Task: estimate the PBE result for nickel (Fd-3m, cubic).
Answer: c44 87.94 GPa, maximum local spin moment 0.597 μB, isotropic Poisson ratio (VRH) 0.303, speed of sound (longitudinal, polycrystalline) 5.673 km/s, isotropic aggregate VS 3.018 km/s and Debye temperature ΘD from the average sound velocity 445.1 K
As measured, Ni (Fm-3m) has an ordered moment of 0.62 μB (for Ni, neutron scattering), a Poisson's ratio of 0.3 (annealed), a longitudinal speed of sound of 5.6 km/s (isotropic) and a transverse speed of sound of 2990 m/s. As measured, Ni (fcc, Fm-3m) has a Debye temperature of 375 K.

Q: What does PET-OMAD-S (machine-learned potential) give for AlC2Zr (P4/mmm, tetragonal)?
A: The c44 is 72.46 GPa, the isotropic Poisson ratio (VRH) is 0.272, the speed of sound (longitudinal, polycrystalline) is 8.079 km/s, the isotropic aggregate VS is 4.524 km/s and the Debye temperature ΘD from the average sound velocity is 664.1 K.